Simulation summary

GGA-PBE predicts that a two-dimensional crystal of CdF₂ (cadmium(II) fluoride) (under an in-plane biaxial strain of +2%) has a ⟨d_NN⟩ of 2.297 angstrom, a thickness between the outermost atoms of 1.897 angstrom, a shortest Cd–neighbor distance in the first coordination shell of 2.297 angstrom and a d_max from Cd to its first coordination shell of 2.297 angstrom.
GGA-PBE gives Ga₇AlP₃As₅ (#8) (biaxial ε_∥ = -1.6%, (001) plane) a calculated E_g of 0.96 eV.
PET-OMat-S (machine-learned potential) gives InPb (Pm-3m) a G_H of 6.30 GPa, a Young's modulus E in the Hill approximation of 17.86 GPa, a single-crystal elastic constant C11 of 37.30 GPa, a single-crystal elastic constant C12 of 35.09 GPa, a single-crystal elastic constant C44 of 16.09 GPa and a ν_VRH of 0.417.
GFN1-xTB (tight binding) predicts that Sn₃GeSi (#160) (biaxial ε_∥ = -3%, (0001) plane) has a volume per atom of 28.3 A^3/atom.
GGA-PBE predicts that Mn3GaN (Pm-3m) has a magnetization M of 0.60 Bohr magnetons per atom.
DFT-LDA predicts that K₄SbTaO₆ (#143) (remark: doubtful) has a hole effective mass (harmonic mean over directions) of 6.022 m_0.
LDA (VWN) predicts that InCd₃ (#221) (at the lattice parameters of NbCd₃) has a DOS within ~0.2 eV of E_F of 0.286 states/eV per atom and an avg. Fermi velocity v_F of 15.41 10⁵ m/s.
GGA-PBEsol gives Y4As2Te3 (P-6m2) (on the lattice of Y4As2Se3) a single-crystal elastic constant C11 of 99.03 GPa, a single-crystal elastic constant C12 of 122.7 GPa, a single-crystal elastic constant C13 of 51.24 GPa, a single-crystal elastic constant C33 of 112.5 GPa and a single-crystal elastic constant C44 of 8.16 GPa.
PBE+D3(BJ) gives VPtTe₄ (#10) (uniaxially strained by -1.6% along [100]) a calculated E_g of 0.00 eV.
GGA-PBE gives B₂NAs (#156) an E_f of 0.18 eV atom⁻¹.
PET-MAD-S 1.6 (machine-learned potential) gives TiNbGe₄ (#22) a volume per atom of 15.9 A^3/atom.
GGA-PBEsol gives LiBiTi₂O₆ (#146) (biaxial ε_∥ = +1.5%, (0001) plane) a length of lattice vector a of 5.444 angstrom, a c of 13.49 angstrom, a density ρ of 5.864 g/cc, a ⟨d_NN⟩ of 1.942 angstrom, a shortest O–neighbor distance in the first coordination shell of 1.860 angstrom and a d_max from O to its first coordination shell of 2.437 angstrom.
PBEsol0 gives GaAl₂N₃ (#156) (at the lattice parameters of ScAl₂N₃) a calculated E_g of 4.29 eV. When GaAl2N3 (alloy, P63mc) is measured, the band gap is 4.87 eV (film, optical transmittance and reflectance).
DFT-LDA predicts that a two-dimensional crystal of InNbS₃ (under an in-plane biaxial strain of +1.5%) (remark: doubtful) has a workfunction of 4.48 eV.
MACE-MPA-0 (machine-learned potential) gives NbP (niobium monophosphide) (#109) (biaxially strained by +1% in the (001) plane, cell otherwise fixed) a min. optical phonon freq. at Γ (imag. as negative) of 131.2 cm^-1.
DFT-LDA predicts that Ta₂O₅ (tantalum(V) oxide) (#65) (+4.5% strain along [001], no Poisson relaxation) has a strain-induced change in total energy of 58.23 meV/atom and a tension-positive uniaxial stress of 29.14 GPa.
GGA-PBEsol predicts that Pb₄SSe₃ (#166) has a volume per atom of 27.7 A^3/atom.
rSCAN gives HfGe2Si3N8 (C2) (-2% biaxial strain in the (001) plane) an electron effective mass of 0.47 m_0.
PBE+D4 gives CdZnO₂ (#160) (remark: without LO-TO splitting) a highest Γ-point phonon frequency of 532 cm^-1.
SCAN predicts that HfTiB₂ (#11) (biaxial ε_∥ = +1%, (001) plane) has a DOS within ~0.2 eV of E_F of 0.478 states/eV per atom.
revPBE+D3(BJ) gives In₂GaSb₂As (#8) (remark: doubtful: the pseudopotential, basis or grid may have caused an error) a min. optical phonon freq. at Γ (imag. as negative) of 40.18 cm^-1.
GGA-PBEsol gives Y₆ScInN₈ (#166) (biaxially strained by -3% in the (101̄0) plane, cell otherwise fixed) a strain-induced change in total energy of 36.36 meV/atom and a ⟨σ_∥⟩ (tension positive) of -14.94 GPa.
DFT-LDA gives PdNiGe₂ (#11) (biaxial ε_∥ = -1.5%, (001) plane) a calculated E_g of 0.00 eV.
GGA-PBEsol predicts that MnCoW2O8 (P2) (-1.5% uniaxial strain along [001]) has a volume per atom of 10.8 A^3/atom.